r2SCAN gives Sm2MgHfO6 in P21/c a bulk modulus of 163 GPa.
r2SCAN gives CsHf9N12 in P31m a volume of 16.0 Å³ per atom.
r²SCAN+rVV10 gives GeSe in Pnma a density of 5.29 g/cm³, an energy above competing phases of 6 meV/atom and a cohesive energy of 3.62 eV/atom. In the lab, GeSe (orthorhombic, Pnma) shows a density of 5.6 g/cm³ (298 K).
r2SCAN gives ScBe2 in P6/mmm a net magnetic moment of 0.00 μB per atom.
r²SCAN+U gives Ba3Fe2Ta6O21 in C2/c a largest atomic moment of 3.94 μB, a magnetisation of 0.00 T and a lead of parallel spins over the best other order of -4 meV per magnetic atom.
HSE06 predicts that CuBeAl2GeAs3S2 in C222 (carriers: holes) has a hole mass in HSE06, in the lightest direction of 0.53 mₑ, a hole mass in HSE06, in the heaviest direction of 1.21 mₑ, an assured density-of-states mass of the holes in HSE06 of 0.59 mₑ, a complexity factor of the holes in HSE06 of 0.8, an assured complexity factor of the holes in HSE06 of 0.8 and a least vertical distance from the holes' band to the next, near its edge, in HSE06 of 0.08 eV.
r²SCAN+rVV10 gives Cd3Sn2TeI4Br4 in P-3m1 a formation energy of -0.71 eV per atom.
r²SCAN+rVV10 gives Sc2Ge3Br12 in P-31m a net magnetic moment of 0.00 μB per atom.
DD-RSH-CAM with spin-orbit coupling predicts that Zn4WN4Te in I-4 has a calculated band gap of 2.84 eV.
r2SCAN predicts that Pd6P5S7 in P1 has a calculated band gap of 0.54 eV.
r2SCAN gives PbPr3Mn4O12 in Pm a density of 7.41 g/cm³, an energy above competing phases of 6 meV/atom and a states at Fermi level of 0.09 per eV per atom.
r2SCAN predicts that a (210)-oriented FeRh2Zn surface in Fm-3m has a surface energy of 2.35 J/m².
r²SCAN+rVV10 predicts that BiNb2S4 in C2 has a net magnetic moment of 0.00 μB per atom.
r²SCAN+rVV10 predicts that Li5In2SbTe2Se2S4 in P2 has a density of 3.82 g/cm³, an energy above competing phases of 89 meV/atom and a cohesive energy of 3.34 eV/atom.
evGW0 gives Ba2AlTaO6 in Fm-3m a calculated band gap of 5.99 eV.
r²SCAN+rVV10 gives a (110)-oriented Rb2ZnSe2 surface in Ibam a surface energy of 0.30 J/m².
r2SCAN predicts that Sc4NiSi8 in Pmm2 has a net magnetic moment of 0.00 μB per atom.
HSEsol predicts that Ra2ZnTeO6 in Fm-3m has a calculated least direct gap of 2.55 eV and a density of 8.99 g/cm³.
LDA gives the (051) surface of Zr5In7Ga5Sn3 in F222 a work function of 4.32 eV.
r2SCAN gives the (302) surface of Hf3N4 in Pnma (remark: may be polar) a surface energy of 2.04 J/m².
r2SCAN predicts that RuSi2 in Cmce has a net magnetic moment of 0.00 μB per atom.
r2SCAN predicts that Ba4Mn2O7 in Cmce has a net magnetic moment of 0.00 μB per atom.
r2SCAN predicts that Ag3SO4 in Fm-3m has a density of 6.33 g/cm³, an energy above competing phases of -38 meV/atom and a cohesive energy of 3.77 eV/atom.
HSE06 predicts that Ag7MgAl7RuF32 in P1 has a strength of the strongest infrared line in HSE06 of 1480 km/mol per formula unit, a strength per volume of all the infrared lines in HSE06 of 23.46 km/mol per Å³, a share of the strongest infrared line in the strength of all, in HSE06 of 10 % and a highest vibration at Γ, without the longitudinal shift, in HSE06 of 707 cm⁻¹.
r²SCANh gives half-Heusler ThNiSn a volume of 23.4 Å³ per atom. When ThNiSn (F-43m) is measured, the volume is 23.35 Å³/atom (diffraction).
RPBE predicts that CsNi20N4 in P4/mmm (remark: on (001)) has a potential of zero charge in RPBE of -2.00 V and a double layer's capacitance in RPBE of 9.0 μF/cm².
PBEsol gives Zr2PbB2 in P-6m2 a volume of 15.2 Å³ per atom.
HSE06 predicts that KAg(CN)2 in P-31c has a calculated least direct gap of 4.06 eV and a calculated band gap with spin-orbit coupling of 4.03 eV.
r2SCAN gives the (10-12) surface of Ba2SrMg2Cu2P4 in P-3m1 (remark: may be polar) a surface energy of 0.75 J/m².
r2SCAN gives LiCoH3 in Pm-3m a shear modulus of 70 GPa and a Young's modulus of 169 GPa.
r2SCAN predicts that Na2Mg2NiGa4Al18Ti2O41 in Cm has a volume of 10.1 Å³ per atom.
r2SCAN predicts that Li2HgSiO4 in I-42m has an electronic permittivity by r2SCAN of 3.68.